Simulation summary

## ordered In$_{0.75}$Al$_{0.25}$P (space group I$\bar{4}$2m)
HSE06 results
calculated least direct gap: 2.00 eV
density: 4.24 g/cm³
energy above competing phases: 5 meV/atom
expt.: In0.75Al0.25P (alloy, P63mc): band gap = 2.05 eV (nanostructure, 300 K, cathodoluminescence)

## Ag$_3$SnTe$_3$ (space group R$\bar{3}$)
r2SCAN results
bulk modulus: 12 GPa

## chernovite (yttrium orthoarsenate)
r2SCAN results
mean linear thermal expansion at 300 K in the full quasi-harmonic approximation by r2SCAN: 3.9 10⁻⁶/K
share of the positive part of the expansion at 300 K that modes with a negative Grüneisen parameter cancel, by r2SCAN: 17 %

## Al$_2$O$_6$Se (space group Pnnm)
HSE06 results
calculated band gap: 5.08 eV

## Sr4Al6O12Te (space group I-43m)
r2SCAN, harmonic results
lowest optical phonon at Γ (negative if imaginary) by r2SCAN: 70 cm⁻¹
highest phonon at Γ without the LO shift by r2SCAN: 954 cm⁻¹
lowest phonon among the waves that double the cell (negative if imaginary) by r2SCAN: 21 cm⁻¹
most imaginary phonon (negative, or 0 if there is none) by r2SCAN: 0 cm⁻¹
top of the phonon spectrum by r2SCAN: 964 cm⁻¹
mean phonon frequency by r2SCAN: 399 cm⁻¹

## Bi2SnSe4 (space group R-3m)
vdW-DF3-opt2 results
density: 7.14 g/cm³
energy above competing phases: -1 meV/atom

## beta-dialuminium titanium pentaoxide
r2SCAN results
lattice thermal conductivity in its best direction at 300 K by the Boltzmann equation in r2SCAN: 13.20 W/(m K)

## InMg$_2$N$_4$Sb (space group Pmn2$_1$), temperature: 300, mass of: In, mass: 24.3
Boltzmann equation in the hybrid HSE06, with In's mass set to 24.3 results
share of the lattice thermal conductivity that is tunnelling between modes at 300 K by the Boltzmann equation in HSE06, with one element's mass changed: 0.33 %
share of the heat-carrying phonons' scattering that is by four-phonon collisions at 300 K by the Boltzmann equation in HSE06, with one element's mass changed: 2.3 %
free path beyond which half of the heat is carried at 300 K by the Boltzmann equation in HSE06, with one element's mass changed: 327.2 nm
lattice thermal conductivity along a at 300 K by the Boltzmann equation in HSE06, with one element's mass changed: 59.89 W/(m K)
lattice thermal conductivity along b at 300 K by the Boltzmann equation in HSE06, with one element's mass changed: 45.01 W/(m K)
lattice thermal conductivity along c at 300 K by the Boltzmann equation in HSE06, with one element's mass changed: 57.33 W/(m K)

## In4Te3S (space group P63mc)
r2SCAN+rVV10 results
volume: 33.3 Å³ per atom

## perovskite CrMn$_2$O$_6$Sb(1 0 1) surface
r2SCAN+U results
surface energy: 1.22 J/m²

## OsTi$_5$(3 1 $\bar{2}$) surface (space group C2/m)
r2SCAN results
surface energy: 2.21 J/m²

## C$_5$Ti$_8$ (space group R$\bar{3}$m)
PBEsol results
density: 4.69 g/cm³
energy above competing phases: 19 meV/atom
states at Fermi level: 0.32 per eV per atom